Formula	Space group	System	Theory	Average volume per atom [A^3/atom]	experimental value
CdAlCl$_4$	P$\bar{1}$, no. 2	-	HSE06+D3	26.7	-
C11b HfPd$_2$	-	-	DFT-r2SCAN	16.8	-
cobalt metal	Fm$\bar{3}$m, no. 225	ISPIN = 1	DFT-r2SCAN	9.9	Co (Fm-3m): volume = 11.17 Å³/atom (diffraction)
Na2ZrF6	Pmn21	-	DFT-PBEsol	13.2	Na2ZrF6 (P21/c): volume = 13.34 Å³/atom (diffraction)
AgSnF$_7$	P$\bar{1}$, no. 2	-	r2SCAN+rVV10	13.6	-
yttrium trifluoride	P6$_3$/m, no. 176	-	DFT-r2SCAN	13.3	YF3 (Pnma): volume = 11.95 Å³/atom (diffraction)
Hg5In5As6Se4	C2	-	DFT-PBE	30.1	-
Ba$_2$EuO$_3$	P$\bar{3}$m1, no. 164	-	DFT-r2SCAN	19.3	-
titanium triselenide	P2$_1$/m, no. 11	-	vdW-DF-cx	24.2	-
K2MgCl4	I4/mmm	-	DFT-r2SCAN	27.2	-
Th2Sn	P63/mmc	-	DFT-PBE	30.1	-
dinickel phosphide	Fm$\bar{3}$m, no. 225	-	DFT-PBE	12.1	Ni2P (P-62m): volume = 11.17 Å³/atom (diffraction)
CaPtZnSi$_2$	I4mm, no. 107	ISPIN = 1	DFT-r2SCAN	18.1	-
sodium aluminum carbonate hydroxide	Imma, no. 74	-	DFT-r2SCAN	9.7	volume = 9.84 Å³/atom (diffraction)
Y$_5$In$_3$	P6$_3$/mcm, no. 193	ISPIN = 1	DFT-r2SCAN	29.4	-
HfPdPb	P4/nmm	-	r2SCAN+rVV10	21.8	-
Zn$_4$S$_3$	P$\bar{4}$3m, no. 215	-	DFT-r2SCAN	19.0	-
SrRuIr2B2	Cmmm	-	DFT-r2SCAN	13.6	-
ThPt$_3$B	P4mm, no. 99	-	r2SCAN+rVV10	16.5	-
TlGeI$_3$	Pnma, no. 62	-	r2SCAN+rVV10	35.9	-
Na2Si4O9	C2	-	r2SCAN+rVV10	13.8	-
BiHg$_2$Hf$_4$N$_3$	P$\bar{6}$m2, no. 187	-	DFT-r2SCAN	16.6	-
SnTaS$_2$	P6$_3$/mmc, no. 194	-	DFT-r2SCAN	21.0	volume = 20.49 Å³/atom (diffraction)
Ca3CdS4	Pm-3m	-	r2SCAN+rVV10	22.1	-
KSc$_2$F$_7$	Cmmm, no. 65	-	r2SCAN+rVV10	13.8	-
ThNi	Pnma, no. 62	-	r2SCAN+rVV10	21.1	volume = 21.84 Å³/atom (diffraction)
Ba$_3$YB$_3$N$_6$	R$\bar{3}$m, no. 166	-	DFT-PBE	18.0	-
Cs$_3$KCuCl$_5$	Imm2, no. 44	-	rev-vdW-DF2	29.6	-
scandium orthoaluminate perovskite	Pnma, no. 62	-	r2SCAN+rVV10	9.2	volume = 9.30 Å³/atom (283 K, diffraction)
ordered W$_{0.25}$Mo$_{1.75}$N$_3$	C2, no. 5	-	DFT-r2SCAN	10.0	-
GaAlPSe	R$\bar{3}$m, no. 166	-	optB86b-vdW	22.8	-
Pt2Zn	I4/mmm	-	DFT-PBE	14.9	-